Calculated properties

crystal  symmetry  functional  remark  result  expt.
Tl$_{3}$PS$_{4}$  Pnma  optB86b-vdW  -  lattice constant a 8.790 Å; unit cell dimension b 10.784 Å; lattice parameter c 9.025 Å  a = 8.733, b = 10.849, c = 8.959 Å (diffraction, on the paper's own axes)
iridium selenide (IrSe$_{2}$)  Pnma  r²SCAN+D3  -  lattice constant a 21.026 Å; unit cell dimension b 3.746 Å; lattice parameter c 5.948 Å  a = 20.94, b = 3.74, c = 5.93 Å (diffraction, on the paper's own axes)
alpha-As$_{2}$Te$_{3}$  C2/m  HSEsol  -  computed direct band gap 0.82 eV  band gap 1.0 eV (298 K)
La$_{3}$CuO$_{2}$S$_{3}$  Pnma  RPBE  -  lattice constant a 14.247 Å; unit cell dimension b 3.984 Å; lattice parameter c 12.732 Å  a = 14.032, b = 3.934, c = 12.521 Å (diffraction, on the paper's own axes)
molybdenum bromide (MoBr$_{3}$)  Pmmn  rVV10  in its own antiferromagnetic order  magnetic moment per atom 0.0 μB per atom  -
orthorhombic Ru$_{2}$Si$_{3}$  -  B3LYP  -  ΔH$_{f}$ -0.6 eV/atom  -
orthorhombic ZnSiN2  Pna21  rVV10  -  computed VBM–CBM gap 3.1 eV  -
γ′-Ni3Al  Pm-3m  optB88-vdW  -  longitudinal sound velocity 6.30 km/s; shear wave velocity 3.35 km/s; θ$_{D}$ 490 K  Debye temperature 462 K (from elastic constants, from measured elastic moduli)